Calculated properties

r2SCAN predicts that Sr2Ca3CdO6(103) (Fddd, orthorhombic) has an IP of 4.1 eV.
r2SCAN predicts that NaCa3SbO6 (R-3c, rhombohedral) has a formation energy of -2.6 eV/atom.
r2SCAN predicts that ThMn12-type DyTiFe11 (Imm2, orthorhombic) has a shear modulus of 71 GPa and an E of 181 GPa.
r2SCAN+rVV10 predicts that alpha-yttrium disilicate has a shear modulus of 55 GPa and an E of 141 GPa. Experimentally, Y2Si2O7 (C2/m) has a shear modulus of 65 GPa and a Young's modulus of 170 GPa.
r2SCAN predicts that KGaSe2(110) (I4/mcm, tetragonal) (remark: may be polar) has a surface energy σ of 1.0 J/m².
r2SCAN gives Ta9Si2B9 (Cmmm, orthorhombic) a density ρ of 12.76 g/cm3, an energy above the lowest-energy combination of other phases of 69 meV per atom, a cohesive energy per atom of 7.56 eV/atom and a D(EF) of 0.20 per eV per atom.
r2SCAN+rVV10 predicts that Cs2BiInS4(011) (P2/c, monoclinic) has a surface energy σ of 0.3 J/m².
r2SCANh predicts that Te16SeO47 (C2, monoclinic) has a formation energy of -0.8 eV/atom.
LDA predicts that Heusler ScAu2Al has a bulk modulus B of 143 GPa.
r2SCAN predicts that the (001) surface of SrCaMgTeO6 (Pc) has a surface energy σ of 1.4 J/m².
r2SCAN+rVV10 gives Ni2SbTe2 (P6_3/mmc, hexagonal) a cell volume per atom of 21 Å³/atom. As measured, it has a volume of 20.75 Å³/atom (diffraction).
r2SCAN+rVV10 predicts that AgGaP2S6 (C2) (orbitals: Ag Ga P S) has a relative Ga-p weight at the conduction band edge of the isolated layer of 0.00 %, a relative P-s weight at the conduction band edge of the isolated layer of 9 %, a relative P-p weight at the conduction band edge of the isolated layer of 3 %, a relative S-s weight at the conduction band edge of the isolated layer of 10 % and a relative S-p weight at the conduction band edge of the isolated layer of 37 %.